First-principles data

crystal; symmetry; observed; functional; result
orthorhombic dicalcium stannide; -; -; r²SCAN+rVV10; "DOS effective mass of electrons m_de 0.44 mₑ; electron effective mass in the lightest direction 0.14 mₑ; electron effective mass in the heaviest direction 0.64 mₑ; splitting between the lowest and next conduction bands at the conduction band minimum 0.75 eV; hole density-of-states effective mass 0.55 mₑ; minimum eigenvalue of the hole effective-mass tensor 0.16 mₑ"
Rb2Cd2Si2O7; P-31m; -; DFT-r2SCAN; "DOS effective mass of electrons m_de 0.40 mₑ; electron effective mass in the lightest direction 0.40 mₑ; electron effective mass in the heaviest direction 0.43 mₑ; splitting between the lowest and next conduction bands at the conduction band minimum 3.88 eV; hole density-of-states effective mass 3.72 mₑ; minimum eigenvalue of the hole effective-mass tensor 1.64 mₑ"
MoBTe3; P-3m1; -; r²SCAN+D4; "DOS effective mass of electrons m_de 2.79 mₑ; smallest splitting between the lowest and next conduction bands near the conduction band minimum 0.00 eV; electron effective mass in the lightest direction 0.60 mₑ; splitting between the lowest and next conduction bands at the conduction band minimum 0.00 eV; hole density-of-states effective mass 1.30 mₑ; closest approach in energy of the top valence band to the next lower band around the VBM 0.03 eV"
ThCoBi; F-43m; -; r²SCAN+rVV10; "DOS effective mass of electrons m_de 1.92 mₑ; electron effective mass in the lightest direction 0.49 mₑ; electron effective mass in the heaviest direction 0.49 mₑ; splitting between the lowest and next conduction bands at the conduction band minimum 1.53 eV; hole density-of-states effective mass 5.37 mₑ; minimum eigenvalue of the hole effective-mass tensor 1.29 mₑ"
1T-HfS2; P-3m1; -; r²SCAN+rVV10; "DOS effective mass of electrons m_de 2.17 mₑ; electron effective mass in the lightest direction 0.48 mₑ; electron effective mass in the heaviest direction 2.48 mₑ; splitting between the lowest and next conduction bands at the conduction band minimum 3.00 eV; hole density-of-states effective mass 2.91 mₑ; minimum eigenvalue of the hole effective-mass tensor 0.33 mₑ"
AgCdScI6; P312; -; r²SCAN+rVV10; "DOS effective mass of electrons m_de 0.92 mₑ; electron effective mass in the lightest direction 0.51 mₑ; electron effective mass in the heaviest direction 0.67 mₑ; splitting between the lowest and next conduction bands at the conduction band minimum 0.48 eV; hole density-of-states effective mass 1.23 mₑ; minimum eigenvalue of the hole effective-mass tensor 0.79 mₑ"
potassium chloropalladite (K2PdCl4); P4/mmm; -; r²SCAN+rVV10; "DOS effective mass of electrons m_de 1.54 mₑ; electron effective mass in the lightest direction 0.74 mₑ; electron effective mass in the heaviest direction 8.15 mₑ; splitting between the lowest and next conduction bands at the conduction band minimum 4.93 eV; hole density-of-states effective mass 6.12 mₑ; minimum eigenvalue of the hole effective-mass tensor 1.07 mₑ"
NbSBr; R3m; -; r²SCAN+D4; "DOS effective mass of electrons m_de 2.99 mₑ; smallest splitting between the lowest and next conduction bands near the conduction band minimum 0.45 eV; electron effective mass in the lightest direction 0.62 mₑ; electron effective mass in the heaviest direction 1.14 mₑ; splitting between the lowest and next conduction bands at the conduction band minimum 0.80 eV; hole density-of-states effective mass 0.91 mₑ"
Ac3AlO6; Cmc21; -; DFT-r2SCAN; "DOS effective mass of electrons m_de 0.40 mₑ; electron effective mass in the lightest direction 0.38 mₑ; electron effective mass in the heaviest direction 0.43 mₑ; splitting between the lowest and next conduction bands at the conduction band minimum 1.05 eV; hole density-of-states effective mass 3.72 mₑ; minimum eigenvalue of the hole effective-mass tensor 2.65 mₑ"
SrIn2Se2; R-3m; -; r²SCAN+rVV10; "DOS effective mass of electrons m_de 3.03 mₑ; electron effective mass in the lightest direction 0.42 mₑ; electron effective mass in the heaviest direction 0.84 mₑ; splitting between the lowest and next conduction bands at the conduction band minimum 0.70 eV; hole density-of-states effective mass 0.46 mₑ; minimum eigenvalue of the hole effective-mass tensor 0.25 mₑ"
Ca2In3I7; Immm; -; DFT-r2SCAN; "DOS effective mass of electrons m_de 1.43 mₑ; electron effective mass in the lightest direction 0.66 mₑ; splitting between the lowest and next conduction bands at the conduction band minimum 0.79 eV; hole density-of-states effective mass 1.11 mₑ; minimum eigenvalue of the hole effective-mass tensor 0.26 mₑ; VB1–VB2 splitting at the VBM 0.88 eV"
BeSnN2; Pna21; -; DFT-r2SCAN; "DOS effective mass of electrons m_de 0.23 mₑ; electron effective mass in the lightest direction 0.23 mₑ; electron effective mass in the heaviest direction 0.27 mₑ; splitting between the lowest and next conduction bands at the conduction band minimum 1.96 eV; hole density-of-states effective mass 1.19 mₑ; minimum eigenvalue of the hole effective-mass tensor 0.48 mₑ"
SrSnN2; R-3m; -; DFT-r2SCAN; "DOS effective mass of electrons m_de 0.17 mₑ; electron effective mass in the lightest direction 0.17 mₑ; electron effective mass in the heaviest direction 0.18 mₑ; splitting between the lowest and next conduction bands at the conduction band minimum 2.57 eV; hole density-of-states effective mass 1.47 mₑ; minimum eigenvalue of the hole effective-mass tensor 0.38 mₑ"
ScIn2GaCl6; Fm-3m; -; r²SCAN+rVV10; "DOS effective mass of electrons m_de 1.66 mₑ; electron effective mass in the lightest direction 0.69 mₑ; electron effective mass in the heaviest direction 0.69 mₑ; splitting between the lowest and next conduction bands at the conduction band minimum 0.41 eV; hole density-of-states effective mass 1.50 mₑ; minimum eigenvalue of the hole effective-mass tensor 0.64 mₑ"
In2Ga4O9; P-3c1; -; DFT-r2SCAN; "DOS effective mass of electrons m_de 0.23 mₑ; electron effective mass in the lightest direction 0.23 mₑ; electron effective mass in the heaviest direction 0.23 mₑ; splitting between the lowest and next conduction bands at the conduction band minimum 1.90 eV; hole density-of-states effective mass 13.05 mₑ; minimum eigenvalue of the hole effective-mass tensor 3.37 mₑ"
SrTeI; P21/c; -; r²SCAN+rVV10; "DOS effective mass of electrons m_de 1.47 mₑ; electron effective mass in the lightest direction 0.36 mₑ; electron effective mass in the heaviest direction 3.57 mₑ; splitting between the lowest and next conduction bands at the conduction band minimum 0.15 eV; hole density-of-states effective mass 1.60 mₑ; minimum eigenvalue of the hole effective-mass tensor 0.08 mₑ"
NaSH; Imm2; -; r²SCAN+rVV10; "DOS effective mass of electrons m_de 0.86 mₑ; electron effective mass in the lightest direction 0.19 mₑ; electron effective mass in the heaviest direction 1.90 mₑ; splitting between the lowest and next conduction bands at the conduction band minimum 1.91 eV; hole density-of-states effective mass 2.75 mₑ; minimum eigenvalue of the hole effective-mass tensor 0.85 mₑ"
RbLiO; P63/mmc; -; DFT-r2SCAN; "DOS effective mass of electrons m_de 0.39 mₑ; electron effective mass in the lightest direction 0.40 mₑ; electron effective mass in the heaviest direction 0.41 mₑ; splitting between the lowest and next conduction bands at the conduction band minimum 1.56 eV; hole density-of-states effective mass 4.99 mₑ; minimum eigenvalue of the hole effective-mass tensor 2.18 mₑ"
Rb2SnI2Br4; I4/m; -; r²SCAN+rVV10; "DOS effective mass of electrons m_de 0.42 mₑ; electron effective mass in the lightest direction 0.32 mₑ; electron effective mass in the heaviest direction 0.52 mₑ; splitting between the lowest and next conduction bands at the conduction band minimum 3.79 eV; hole density-of-states effective mass 4.45 mₑ; minimum eigenvalue of the hole effective-mass tensor 0.80 mₑ"
antimonyl iodide (SbOI); P4/nmm; -; DFT-r2SCAN; "DOS effective mass of electrons m_de 0.79 mₑ; electron effective mass in the lightest direction 0.20 mₑ; electron effective mass in the heaviest direction 19.89 mₑ; splitting between the lowest and next conduction bands at the conduction band minimum 0.86 eV; hole density-of-states effective mass 5.10 mₑ; minimum eigenvalue of the hole effective-mass tensor 0.56 mₑ"
mercuric molybdate (HgMoO4); I41/a; -; DFT-r2SCAN; "DOS effective mass of electrons m_de 0.96 mₑ; electron effective mass in the lightest direction 0.52 mₑ; electron effective mass in the heaviest direction 0.93 mₑ; splitting between the lowest and next conduction bands at the conduction band minimum 0.57 eV; hole density-of-states effective mass 7.86 mₑ; minimum eigenvalue of the hole effective-mass tensor 2.68 mₑ"
GeSiBr; P-3m1; -; DFT-r2SCAN; "DOS effective mass of electrons m_de 1.11 mₑ; electron effective mass in the lightest direction 0.17 mₑ; electron effective mass in the heaviest direction 15.25 mₑ; splitting between the lowest and next conduction bands at the conduction band minimum 0.51 eV; hole density-of-states effective mass 1.26 mₑ; minimum eigenvalue of the hole effective-mass tensor 0.39 mₑ"
Na3SbO3; I-43m; -; DFT-r2SCAN; "DOS effective mass of electrons m_de 13.04 mₑ; electron effective mass in the lightest direction 6.20 mₑ; electron effective mass in the heaviest direction 6.20 mₑ; splitting between the lowest and next conduction bands at the conduction band minimum 0.12 eV; hole density-of-states effective mass 18.60 mₑ; minimum eigenvalue of the hole effective-mass tensor 6.62 mₑ"
LuGaGeO5; Pbam; -; DFT-r2SCAN; "DOS effective mass of electrons m_de 0.33 mₑ; electron effective mass in the lightest direction 0.31 mₑ; electron effective mass in the heaviest direction 0.38 mₑ; splitting between the lowest and next conduction bands at the conduction band minimum 1.78 eV; hole density-of-states effective mass 5.58 mₑ; minimum eigenvalue of the hole effective-mass tensor 2.30 mₑ"
Si3P2; Imma; -; DFT-r2SCAN; "DOS effective mass of electrons m_de 0.50 mₑ; electron effective mass in the lightest direction 0.14 mₑ; electron effective mass in the heaviest direction 1.43 mₑ; splitting between the lowest and next conduction bands at the conduction band minimum 0.66 eV; hole density-of-states effective mass 0.83 mₑ; minimum eigenvalue of the hole effective-mass tensor 0.14 mₑ"
mercury(I) molybdate (Hg2MoO4); P2/c; -; r²SCAN+D4; "DOS effective mass of electrons m_de 0.80 mₑ; smallest splitting between the lowest and next conduction bands near the conduction band minimum 0.87 eV; electron effective mass in the lightest direction 0.53 mₑ; electron effective mass in the heaviest direction 1.42 mₑ; splitting between the lowest and next conduction bands at the conduction band minimum 1.00 eV; hole density-of-states effective mass 1.22 mₑ"
chalcopyrite cadmium germanium diphosphide; -; -; r²SCAN+rVV10; "DOS effective mass of electrons m_de 0.11 mₑ; electron effective mass in the lightest direction 0.11 mₑ; electron effective mass in the heaviest direction 0.13 mₑ; splitting between the lowest and next conduction bands at the conduction band minimum 0.28 eV; hole density-of-states effective mass 0.35 mₑ; minimum eigenvalue of the hole effective-mass tensor 0.22 mₑ"
Ga2TeS2; I41md; -; r²SCAN+rVV10; "DOS effective mass of electrons m_de 1.07 mₑ; electron effective mass in the lightest direction 0.42 mₑ; electron effective mass in the heaviest direction 0.45 mₑ; splitting between the lowest and next conduction bands at the conduction band minimum 0.99 eV; hole density-of-states effective mass 7.42 mₑ; minimum eigenvalue of the hole effective-mass tensor 2.16 mₑ"
PdZr2S4; Cm; -; DFT-r2SCAN; "DOS effective mass of electrons m_de 1.13 mₑ; electron effective mass in the lightest direction 0.78 mₑ; electron effective mass in the heaviest direction 0.93 mₑ; splitting between the lowest and next conduction bands at the conduction band minimum 0.61 eV; hole density-of-states effective mass 1.22 mₑ; minimum eigenvalue of the hole effective-mass tensor 0.51 mₑ"
aluminum oxide iodide (AlOI); Pmmn; -; r²SCAN+D4; "DOS effective mass of electrons m_de 1.75 mₑ; smallest splitting between the lowest and next conduction bands near the conduction band minimum 0.16 eV; electron effective mass in the lightest direction 0.42 mₑ; electron effective mass in the heaviest direction 4.03 mₑ; splitting between the lowest and next conduction bands at the conduction band minimum 0.61 eV; hole density-of-states effective mass 2.54 mₑ"
magnesium orthostannate (Mg2SnO4); R3m; -; DFT-r2SCAN; "DOS effective mass of electrons m_de 0.29 mₑ; electron effective mass in the lightest direction 0.29 mₑ; electron effective mass in the heaviest direction 0.32 mₑ; splitting between the lowest and next conduction bands at the conduction band minimum 3.22 eV; hole density-of-states effective mass 6.78 mₑ; minimum eigenvalue of the hole effective-mass tensor 2.96 mₑ"
stannous selenide (SnSe); Pmn21; SnSe (orthorhombic Pnma (layered, black-phosphorus-like)): hole mass 0.2 m_e (Shubnikov-de Haas oscillations); DFT-r2SCAN; "DOS effective mass of electrons m_de 0.40 mₑ; electron effective mass in the lightest direction 0.16 mₑ; electron effective mass in the heaviest direction 0.65 mₑ; splitting between the lowest and next conduction bands at the conduction band minimum 0.67 eV; hole density-of-states effective mass 1.91 mₑ; minimum eigenvalue of the hole effective-mass tensor 0.21 mₑ"